First-principles data

- Ba8In2Ga (C2/m, #12): r2SCAN G 9 GPa, Young's modulus of elasticity 23 GPa
- Al2CO (R-3m, #166): r2SCAN r2SCAN phonon thermal conductivity in the a direction at room temperature from Boltzmann transport theory 14.71 W/m·K, κL along b at room temperature (r2SCAN, phonon BTE) 14.71 W/m·K, phonon thermal conductivity along the c axis at room temperature from r2SCAN Boltzmann transport calculations 18.24 W/m·K, phonon mean free path at 50% cumulative lattice thermal conductivity at room temperature (BTE, r2SCAN) 16.9 nm, r2SCAN-BTE orientationally averaged lattice thermal conductivity at room temperature in the isotopically pure limit 15.90 W/m·K, 4ph scattering rate Γ_4ph normalised by the total rate for heat-carrying modes at room temperature (BTE with r2SCAN force constants) 7.1 %
- Sc2PS (R-3m): phonons alone in r2SCAN, at 300 K 300 K mean free path of conduction electrons 9.5 nm, electron-phonon resistivity ρe-ph at room temperature 14.86 μΩ·cm
- Ag2SiS3 (P21/c, #14): HSE06 calculated band gap 2.52 eV
- TiNbC2(10-14) (R-3m, #166): r2SCAN specific surface energy 1.61 J m⁻²
- MgTa2O6 (Pnma, #62): HSE06 (remark: without LO-TO splitting) maximum zone-center phonon frequency (no LO-TO splitting) 989 cm-1
- LiSnP (R-3m, #166): r2SCAN+rVV10 bulk modulus 48 GPa
- LaScGe2O7 (C2): HSE06 calculated band gap 5.77 eV
- tetragonal BiOI (P4/nmm): HSE06+D3 cell volume per atom 23.2 Å³/atom; vs measured: volume = 24.16 Å³/atom (diffraction)
- α-Cu(IO3)2: r2SCAN+U+rVV10 bulk modulus 43 GPa
- Ca2Mn3O8 (C2/m): HSE06 HSE06 birefringence at 193 nm 0.254, index of refraction at λ = 193 nm (HSE06) 1.89
- CaTaB4 (Pbam, #55): r2SCAN mean imaginary relative permittivity ε″ due to interband transitions in the 800–2500 nm range 16.7, average 700–1350 nm optical absorption per particle volume for a small spherical nanoparticle in water 6.3 μm² per μm³, average 400–700 nm optical absorption per particle volume for a small spherical nanoparticle in water 13.0 μm² per μm³
- K4Ni3O6 (P1, #1): r2SCAN+U magnetization M 0.00 Bohr magnetons per atom
- NdP3O9 (C2221, #20): the Bethe-Salpeter equation for an X-ray absorption spectrum (on r2SCAN's bands) (remark: at one of O's 5 sites) Bethe–Salpeter O 1s photoabsorption cross section at the lowest-energy peak 2.40 Mb
- ordered Mg0.2Cd0.8Se (I-4, #82): derived from AMSET without the carriers' screening of phonons (r2SCAN's bands fitted to HSE06's, with spin-orbit coupling), and from the phonons' Boltzmann equation (r2SCAN+rVV10) dimensionless figure of merit at 600 K, optimised over electron concentration, with the phonon thermal conductivity scaled from 300 K 0.108
- AgZn2GaSe4 (I-42m): Boltzmann equation in r2SCAN fractional contribution of intermode tunnelling to κph at room temperature from the phonon Boltzmann equation in r2SCAN 3.80 %, ratio of largest to smallest principal lattice thermal conductivity at room temperature from the phonon Boltzmann equation at the r²SCAN level 1.05, lattice thermal conductivity along the least conductive direction at room temperature (BTE, r2SCAN) 3.09 W/m·K, mean relative spectral width of the phonon modes at room temperature from Boltzmann transport theory at the r²SCAN level 2.13 %, direction-averaged lattice contribution to the thermal conductivity at room temperature from Boltzmann transport theory at the r2SCAN level 3.18 W/m·K, direction-averaged κL (r2SCAN, 300 K, 20 nm grains) 1.17 W/m·K